Simulation summary

Task: estimate the DFT-r2SCAN result for In5RuLa (space group #123).
Answer: calculated band gap 0.00 eV

Q: What does DFT-r2SCAN give for Y15WO32 (space group #8)?
A: The calculated band gap is 1.13 eV.

Task: estimate the DD-RSH-CAM with spin-orbit coupling result for NbLi3O4 (space group #217).
Answer: calculated band gap 7.07 eV

Task: estimate the G0W0 with spin-orbit coupling result for HfMgBi2O6 (space group #146).
Answer: calculated band gap 4.06 eV

Q: What does r2SCANh give for Sr20BiAu7O32 (space group Fmm2) (no spin)?
A: The calculated band gap is 2.28 eV.

Task: estimate the DD-r2SCANH result for NdCsTe2 (space group #166) (remark: 4f levels left out).
Answer: calculated band gap 2.34 eV

Task: estimate the DFT-HSE06 result for MgDyCsTe3 (space group #63) (remark: 4f levels left out).
Answer: calculated band gap 2.36 eV

Task: estimate the DFT-HSE06 result for NaSn2 (space group C2/m).
Answer: calculated band gap 0.15 eV

Q: What does DFT-HSE06 give for ordered Mg0.2Zn0.8O (space group #36)?
A: The calculated band gap is 3.01 eV.
In the lab, Mg0.2Zn0.8O (alloy, wurtzite, P63mc) shows an optical gap of 3.75 eV (film, 300 K, nominal composition, Mg fraction 0.1725 by EDX, Tauc plot of absorption).

Task: estimate the DFT-HSE06 result for MnSi35C36 (space group P3m1).
Answer: calculated band gap 0.00 eV

Q: What does DFT-r2SCAN give for InHg2Zr5 (space group #139)?
A: The calculated band gap is 0.00 eV.

Task: estimate the PBE0 result for Nb7RuLi24O32 (space group #160).
Answer: calculated band gap 4.01 eV

Q: What does G0W0 with spin-orbit coupling give for SnIn8Mg15P8N32 (space group #1)?
A: The calculated band gap is 2.05 eV.

Task: estimate the DFT-HSE06 result for K2GeTe5 (space group #140).
Answer: calculated band gap 0.63 eV

Task: estimate the r2SCAN0 result for ZnSr11Ba24O36 (space group #6).
Answer: calculated band gap 4.58 eV

Task: estimate the r2SCAN+rVV10 result for Sn3SrO2F10 (space group #12).
Answer: calculated band gap 4.22 eV

Task: estimate the GW (G0W0 from r2SCAN) result for Al2GeTe (space group I-42d) (start: r²SCAN).
Answer: calculated band gap 1.88 eV

Task: estimate the DD-r2SCANH with spin-orbit coupling result for Cd3Zn2TeSe4 (space group Imm2).
Answer: calculated band gap 1.55 eV

Task: estimate the DFT-HSE06 result for In2Ag2GeSe6 (space group #9).
Answer: calculated band gap 1.41 eV
Measurements on it find a band gap of 1.62 eV (100 K, optical absorption edge).

Q: What does HSE06+D3 give for Ge4Se9 (space group #29)?
A: The calculated band gap is 2.22 eV.

Q: What does DFT-HSE06 give for Bi6O5F8 (space group P21/c)?
A: The calculated band gap is 4.35 eV.

Q: What does DD-r2SCANH with spin-orbit coupling give for Zn3Ta2O8 (space group C2/c)?
A: The calculated band gap is 6.47 eV.
As measured, Zn3Ta2O8 (C2/c) has a band gap of 4.5 eV (powder, UV-Vis diffuse reflectance).

Task: estimate the r2SCANh result for Mg16TiSn7Ge8P32 (space group I-4).
Answer: calculated band gap 1.83 eV

Q: What does DFT-HSE06 give for Cu3PTe4 (space group #121)?
A: The calculated band gap is 0.00 eV.